Calculated properties

At the HSE level, O$_{10}$Ru$_3$Sr$_2$ [#12] shows a calculated minimum direct band gap of 1.41 eV.
In the lab, Ag2GeK2Se4 (orthorhombic) shows a band gap of 2.0 eV. At the HSE level, Ag$_2$GeK$_2$Se$_4$ [#70] shows a calculated minimum direct band gap of 2.10 eV and a calculated SOC-corrected band gap of 2.02 eV.
At the HSE level, GaGeO$_3$ [#162] shows a calculated minimum direct band gap of 4.00 eV, a mass per unit volume of 5.08 g/cc and a decomposition energy ΔE$_d$ (compound minus competing phases) of 33 meV/atom.
At the HSE level, Ga$_4$Sb$_2$SeSn [#121] shows a calculated minimum direct band gap of 0.56 eV, a calculated SOC-corrected band gap of 0.43 eV, a mass per unit volume of 5.35 g/cc and a decomposition energy ΔE$_d$ (compound minus competing phases) of 45 meV/atom.
According to HSE, NpO$_{12}$Tm$_6$ [#148] (remark: 4f levels left out) has a calculated minimum direct band gap of 3.90 eV.
At the HSE level, BeMgSe$_2$ [#122] shows a calculated minimum direct band gap of 3.62 eV.
According to HSE06+D3, tellurium disulfide [#166] has a calculated minimum direct band gap of 0.79 eV, a calculated SOC-corrected band gap of 0.62 eV, a mass per unit volume of 4.52 g/cc and a decomposition energy ΔE$_d$ (compound minus competing phases) of 140 meV/atom.
According to HSE, GeSe$_4$Zn$_2$ [#121] has a calculated minimum direct band gap of 2.55 eV.
Experimentally, Ba2S3Zn (Pnma) has a band gap of 3.18 eV (powder, optical absorption spectrum). At the HSE level, Ba$_2$S$_3$Zn [#62] shows a calculated minimum direct band gap of 3.03 eV and a calculated SOC-corrected band gap of 3.00 eV.
At the HSE level, InS$_2$Sc [#166] shows a calculated minimum direct band gap of 2.17 eV and a mass per unit volume of 4.08 g/cc.
According to HSE06+D3, CdGa$_4$SSb$_4$ [#160] has a calculated minimum direct band gap of 0.87 eV, a calculated SOC-corrected band gap of 0.63 eV, a mass per unit volume of 5.58 g/cc and a decomposition energy ΔE$_d$ (compound minus competing phases) of 9 meV/atom.
According to HSE, AlCs$_3$Te$_3$ [#14] has a calculated minimum direct band gap of 3.12 eV and a calculated SOC-corrected band gap of 2.93 eV.
According to HSE, KLiSe [P4/nmm] has a calculated minimum direct band gap of 3.56 eV.
When BeGeN2 (Pmc21) is measured, the band gap is 4.9 eV (powder, diffuse reflectance). At the HSE level, BeGeN$_2$ [#122] shows a calculated minimum direct band gap of 4.52 eV.
At the HSE level, SmBi3O6 [Pa-3] (remark: 4f levels left out) shows a calculated minimum direct band gap of 3.93 eV and a calculated SOC-corrected band gap of 3.69 eV.
When MgAl2O4 (Fd-3m) is measured, the density is 3.58 g/cm³ (spinel, transparent ceramic). At the PBE0 level, normal spinel magnesium aluminium oxide shows a calculated minimum direct band gap of 7.95 eV, a mass per unit volume of 3.59 g/cc and a decomposition energy ΔE$_d$ (compound minus competing phases) of -46 meV/atom.